Calculated properties

* gamma-BeLi2O4Si, -0.5% biaxial strain in the (001) plane: SevenNet-0 (machine-learned potential) volume 9.3 Å^3/atom; vs experimental value: unstrained BeLi2O4Si (Pc): volume 8.88 Å³/atom (diffraction)
* tetragonal AgCs2I6Sb (#123), -2.25% uniaxial strain along [110], other dimensions held: MACE-MPA-0 (machine-learned potential) strain energy 2.300 meV per atom, uniaxial stress σ (positive in tension) -0.733 GPa
* NaLaTi2O6 (P4/mmm), +1.6% uniaxial strain along [110]: PET-OMAD-S+D3(BJ) (machine-learned potential) strain energy 2.314 meV per atom, uniaxial stress σ (positive in tension) 3.827 GPa
* wurtzite AlN, +1.5% biaxial strain in the (0001) plane: DFT (PBEsol) strain perpendicular to the (0001) plane -0.935 %
* FeCoPtNi (Pmmm): DFT (PBEsol) density of states N(E) averaged over approximately EF ± 0.2 eV 0.731 states/eV per atom, mean magnitude of the group velocity on the Fermi surface 3.662 10⁵ m/s, spin polarization ratio near the Fermi energy -39.54 %, max. atomic spin moment ms 2.846 μ_B
* wurtzite LiF (P63mc), -2% biaxial strain in the (11-20) plane: DFT (PBEsol) strain perpendicular to the (11-20) plane 2.381 %
* hexagonal Co6MgSn6 (#191): MACE-MPA-0 (machine-learned potential) bulk modulus B 119 GPa
* γ-TiH (P42/mmc), -1.2% biaxial strain in the (001) plane: WC (remark: without LO-TO splitting) highest phonon wavenumber at q = 0 (without LO–TO splitting) 1487 cm^-1
* tetragonal CoCu2SiTe4 (#121): DFT (r2SCAN) (remark: not the ground state; doubtful: it includes the strain energy of another functional's geometry) heat of formation -0.10 eV per atom
* TlCl (F-43m): DFT (PBE) εs 6.9; vs experimental value: TlCl (cubic, Pm-3m): static permittivity 32.7
* Sn3GeSi2N8 (Pm), -3.6% biaxial strain in the (001) plane, other dimensions held: DFT (PBEsol) mean nearest-neighbour distance 1.845 Å, minimum first-shell coordination distance d_min of Sn 1.970 Å, longest Sn–neighbour distance in the first coordination sphere 2.104 Å
* orthorhombic Ba2FeNbO6 (#38): CHGNet 0.3.0 (machine-learned potential) (remark: without LO-TO splitting) highest phonon wavenumber at q = 0 (without LO–TO splitting) 648 cm^-1